Computed values

Within DFT-r2SCAN, BaTaO3 (Pm-3m, #221) ((111)-plane biaxial strain: +2%) is found to have a volume per atom of 14 Å^3/atom.

Within DFT-PBE, K2SnI6 (P4/mnc) is found to have a volume per atom of 44 Å^3/atom.

Within DFT-PBE, GaAlSb2 (P-4m2, #115) is found to have a volume per atom of 31 Å^3/atom.

Within rev-vdW-DF2, Nb3MoSe8 (Pmm2, #25) ((010)-plane biaxial strain: -1.5%) is found to have a volume per atom of 21 Å^3/atom.

Within PW91, CaSrF4 (R-3m, #166) is found to have a volume per atom of 15 Å^3/atom.

Within DFT-PBE, Ga3AlN4 (Pm, #6) is found to have a volume per atom of 11 Å^3/atom.

Measurements on ZnSe (P63mc) find a volume of 22.39 Å³/atom (diffraction). wurtzite ZnSe was studied in DFT-PBEsol, where its volume per atom equals 22 Å^3/atom.

When TaN (P63/mmc) is measured, the volume is 9.89 Å³/atom (diffraction). TaN (P63/mmc, #194) was studied in DFT-PBEsol, where its volume per atom equals 10 Å^3/atom.

Within DFT (LDA), trigonal Ge2Sb2Te5 is found to have a volume per atom of 29 Å^3/atom.

Ga2AlBN4 (P3m1, #156) (at 8 GPa) was studied in DFT-PBEsol, where its volume per atom equals 9 Å^3/atom.

Experimentally, unstrained Bi2SeO5 (Aem2) has a volume of 15.91 Å³/atom (293 K, diffraction). alpha-Bi2SeO5 (Aem2, #39) ((100)-plane biaxial strain: -3%) was studied in r2SCAN+D3(BJ), where its volume per atom equals 15 Å^3/atom.

In experiments on Ni2CuSn (Fm-3m), the volume is 13.05 Å³/atom (diffraction). Ni2CuSn (P4/mmm, #123) (ordered P4/mmm structure with 67% unlike-atom pairs) was studied in DFT-PBE, where its volume per atom equals 14 Å^3/atom.

Within PET-MAD-S 1.6 (machine-learned potential), SrPbZrNbO6 (P4mm, #99) (at 5 GPa) is found to have a volume per atom of 13 Å^3/atom.

Within SevenNet-l3i5 (machine-learned potential), Pt8SiGe3 (P-6m2, #187) (remark: doubtful: it relaxed to a cell whose proportions differ from the given one's by over 8%) is found to have a volume per atom of 16 Å^3/atom.

Measurements on LiPt7 (Fm-3m) find a volume of 14.41 Å³/atom (diffraction). Within PET-OMAD-S (machine-learned potential), LiPt7 (Fm-3m, #225) is found to have a volume per atom of 15 Å^3/atom.

In the lab, unstrained La (Fm-3m) shows a volume of 37.30 Å³/atom (diffraction). hcp La (P63/mmc) (-1.2% uniaxial strain along [11-20]) was studied in BLYP, where its volume per atom equals 40 Å^3/atom.